Calculated properties

Experimentally, Co2FeSi (Fm-3m) has a formation enthalpy of -154 kJ/mol, or -0.398 eV/atom (powder, 298 K, high-temperature direct synthesis calorimetry). At the WC level, Co2FeSi (space group Pm-3m) (remark: doubtful: it includes the strain energy of another functional's geometry) shows a formation energy per atom of -0.31 eV atom⁻¹.
According to HSE06, the Sr-La-Co compound SrLaCo (space group Cmcm) (remark: doubtful: it includes the strain energy of another functional's geometry) has a formation energy per atom of 0.27 eV atom⁻¹.
At the r²SCAN level, neutral antisite Nb on the Ta sublattice (Nb$_\text{Ta}$) (site 1 of 3) in Ta-Nb-Mo compound Ta$_{5}$NbMo$_{6}$ (space group Immm) (24-atom supercell) shows an electronic density of states near the Fermi level (within about 0.4 eV) of 0.731 states/eV per atom.
According to r2SCAN+D3(BJ), a (100) slab of Hf-Pt-Pd compound HfPtPd$_{2}$ (space group I4/mmm) (7.9-Å-thick slab) has a calculated E$_{g}$ of 0.00 eV.
At the r2SCAN+rVV10 level, Cs$_{4}$CuNi$_{3}$As$_{4}$ (cesium copper nickel arsenide) (space group P1) (remark: doubtful: it includes the strain energy of another functional's geometry) shows a formation energy per atom of -0.42 eV atom⁻¹.
According to PBEsol+D3(BJ), a (10$\bar{1}$0) slab of LiF$_{2}$H (space group R$\bar{3}$m) (4.3-Å-thick slab) has an electron affinity of 2.06 eV.
At the r²SCAN level, Li3Zn5Ag6 (space group Amm2) shows an electronic density of states near the Fermi level (within about 0.4 eV) of 0.273 states/eV per atom and an E$_{mix}$ (ref. Li$_{4}$Ag$_{3}$ and Zn$_{4}$Ag$_{3}$, both I4/mmm) of -48.08 meV atom⁻¹.
When MgWO4 (P2/c) is measured, the formation enthalpy is -345.2 kcal/mol (298 K). At the GGA-PBEsol level, MgWO$_{4}$ (magnesium tungsten oxide) (space group I4$_{1}$/a) shows a formation energy per atom of -2.40 eV atom⁻¹.
According to r2SCAN+rVV10, a neutral Al vacancy defect (Vac$_\text{Al}$) in Mn$_{2}$AlSi (manganese aluminum silicide) (space group P4/mmm) (32-atom supercell) has an electronic density of states near the Fermi level (within about 0.4 eV) of 0.542 states/eV per atom, a near-E$_{F}$ spin polarization of -43.76 %, a M$_{tot}$ per cell of 22.25 Bohr magnetons and a largest atomic spin magnetic moment of 2.801 Bohr magnetons.
According to SevenNet-l3i5 (machine-learned potential), the Mg-Zr-Ti compound MgZr$_{3}$Ti$_{2}$ (space group P4/mmm) has a bulk modulus B$_{0}$ of 89 GPa.
Experiment gives GeO2 (rutile, P42/mnm) a band gap of 4.68 eV (10 K, optical absorption). According to HSE06, GeO$_{2}$ (space group Pna2$_{1}$) has a calculated widest DOS gap near the Fermi level E$_{F}$ of 5.658 eV and a calculated highest occupied to lowest unoccupied eigenvalue gap of 5.658 eV.
At the r2SCAN+SOC level, Au at the Pt position (Au$_\text{Pt}$) in Ba-Pt-Pd compound Ba$_{4}$PtPd$_{2}$ (space group I$\bar{4}$2d) (1 of 4 replaced) (remark: doubtful: it includes the strain energy of another functional's geometry) shows a substitutional energy of 0.07 eV.
According to GGA-PBEsol, BaPd2Au (space group R-3m) has an electronic density of states near the Fermi level (within about 0.2 eV) of 0.384 states/eV per atom, a mean Fermi velocity ⟨v$_{F}$⟩ of 7.430 10⁵ m/s, a G$_{VRH}$ of 24.27 GPa, an E$_{VRH}$ of 64.24 GPa, an elastic stiffness constant C$_{11}$ of 163.4 GPa and an elastic stiffness constant C$_{12}$ of 56.47 GPa.
According to AM05, Zn at the Al position (Zn$_\text{Al}$) (site 1 of 2) in RbAlS$_{2}$ (rubidium aluminum sulfide) (space group C2) (dopant: Zn, 25%) has a M$_{tot}$ per cell of 0.990 Bohr magnetons and a largest atomic spin magnetic moment of 0.097 Bohr magnetons.
At the MACE-MPA-0 (machine-learned potential) level, Sr$_{4}$Cu$_{3}$NiGe$_{2}$Si$_{2}$ (space group Fmm2) shows a formation energy per atom of -0.36 eV atom⁻¹.
According to EAM (force field), the Ti-Co-Al compound TiCoAl (space group I4mm) (remark: doubtful: it relaxed to a cell whose proportions differ from the given one's by over 8%) has a min. optical phonon freq. at Γ (imag. as negative) of 176.2 cm⁻¹.
At the HSE06+D3 level, a freestanding sheet of VPt$_{3}$S$_{4}$Se$_{4}$ (space group Pm) (2L) shows a largest atomic spin magnetic moment of 1.281 Bohr magnetons.
According to GGA-PBEsol, the (110) surface of BaCuMnSe3 (space group Cmcm) (7.6 Å film) has a net magnetic moment μ of 0.67 μB per atom.
According to BLYP, a neutral Ba vacancy in BaCdS2 (space group Pnma) (32-atom cell) (remark: doubtful: the moment doesn't fit the electron count, so bands are partly filled on this k-mesh) has a M$_{tot}$ per cell of 0.800 Bohr magnetons and a largest atomic spin magnetic moment of 0.180 Bohr magnetons.
At the r²SCAN level, a neutral Al vacancy defect (Vac$_\text{Al}$) (site 2 of 3) in ordered In$_{0.2}$Ga$_{0.2}$Al$_{0.6}$N (space group Cm) (30-atom supercell) shows a calculated widest DOS gap near the Fermi level E$_{F}$ of 1.324 eV and a calculated highest occupied to lowest unoccupied eigenvalue gap of 0.447 eV.
At the AM05 level, Pb substituting for Al in TaCo2Al (space group Fm-3m) (1 in 8) (remark: doubtful: it includes the strain energy of another functional's geometry) shows a substitutional energy of 2.80 eV.
At the r²SCAN level, neutral antisite Pt on the Cu sublattice (Pt$_\text{Cu}$) (site 1 of 2) in Pt-Cu-Zn compound PtCu$_{6}$Zn (space group P4/mmm) (pure-element reservoirs, 32-atom supercell) shows a ΔE$_{f}$ of -0.34 eV.
At the HSE06 level, ordered Si$_{0.5}$Ge$_{0.5}$ (space group C2) shows a lattice constant a of 12.40 angstrom, a lattice parameter b of 5.545 angstrom, a lattice parameter c of 8.773 angstrom, a mass per unit volume of 3.919 g/cm^3, an average distance from each atom to its closest neighbor of 2.380 angstrom and a conventional unit-cell parameter β of 135.0 °.
At the GGA-PBEsol level, Cs$_{2}$RbMnO$_{4}$ (cesium rubidium manganese oxide) (space group Imm2) shows a calculated E$_{g}$ of 1.26 eV.
At the PET-OMat-S (machine-learned potential) level, ordered PbSnS$_{1.5}$Se$_{0.5}$ (space group P4mm) shows a min. optical phonon freq. at Γ (imag. as negative) of -63.37 cm⁻¹.
At the r²SCAN level, a (001) slab of Y-Co-Cu compound Y$_{6}$CoCu$_{5}$ (space group Immm) (21.6-Å-thick slab) shows an average distance from each atom to its closest neighbor of 2.881 angstrom, a slab thickness between the outermost nuclei of 19.43 angstrom and a shortest interatomic contact of 2.777 angstrom.
According to HSE06, a (110) slab of pyrite-type SiN$_{2}$ (4.7-Å-thick slab) has a VBM depth below vacuum of 5.76 eV.
At the GGA-PBEsol level, Ba$_{3}$LaO$_{4}$ (barium lanthanum oxide) (space group Pmn2$_{1}$) shows an electronic density of states near the Fermi level (within about 0.4 eV) of 0.443 states/eV per atom.
According to HSE06, a (100) slab of Sc$_{3}$GeN (space group P4/mbm) (9.1-Å-thick slab) (remark: doubtful: it includes the strain energy of another functional's geometry) has a surface energy σ of 1.36 J m-2.
According to PET-OMat-S (machine-learned potential), PuBr$_{3}$ (plutonium bromide) (space group P6$_{3}$/m) has a volume of 30.5 A^3/atom.
According to DD-r2SCANH, Pb at the In position (Pb$_\text{In}$) (site 2 of 7) in ordered In$_{0.875}$Ga$_{0.125}$Se$_{0.75}$S$_{0.25}$ (space group P3m1) (1 of 21 replaced) (remark: doubtful) has a calculated widest DOS gap near the Fermi level E$_{F}$ of 0.750 eV and a calculated highest occupied to lowest unoccupied eigenvalue gap of 0.750 eV.
According to r2SCAN+SOC, a (110) slab of double perovskite Ba$_{2}$CaTeO$_{6}$ (11.8-Å-thick slab) has a VBM depth below vacuum of 5.53 eV.